First-principles data

We ran DFT (PBEsol) on Pb5SSeTe3 (R3m, #160) and found that its harmonic average of the effective mass of holes over crystal directions is 0.568 m_0.
When manganese(III) oxide (No. 148) (-3% (0001) biaxial strain) is calculated with PBEsol+SOC, the largest local spin magnetic moment μ<sub>spin</sub> is 4.573 μ_B and the maximum absolute local orbital moment is 0.012 μ_B. Experimentally, unstrained Mn2O3 (Pbca) has an ordered moment of 3.5 μB (for Mn, 2 K, neutron powder diffraction).
We ran HSEsol on Ce<sub>2</sub>Cu<sub>2</sub>O<sub>2</sub>TeS (No. 74) and found that its magnetic moment per atom is 0.25 μ_B/atom.
We ran DFT (PBEsol) on U2RuGa8 (P4/mmm) (+1.6% uniaxial strain along [001]) (remark: not the ground state) and found that its average lateral strain is -0.521 %.